NbWReS$_{6}$, free-standing 2D crystal, +2.4% biaxial strain in its plane by r2SCAN meta-GGA -> theoretical smallest direct gap 1.322 eV
orthorhombic Pb$_{3}$Zr$_{2}$HfO$_{9}$ (Amm2, orthorhombic) by LAK -> theoretical smallest direct gap 3.483 eV
trigonal MgZn$_{2}$O$_{3}$ (P3m1, trigonal), +1.5% biaxial strain in the (0001) plane, other dimensions held by PW91 -> theoretical smallest direct gap 1.207 eV; vs lab value: MgZn2O3 (alloy, P63mc): band gap = 3.99 eV (film, optical transmission)
trigonal MgCd$_{5}$S$_{3}$Se$_{3}$ (P3m1, trigonal), -1.5% biaxial strain in the (0001) plane by HSE06@PBE -> theoretical smallest direct gap 1.602 eV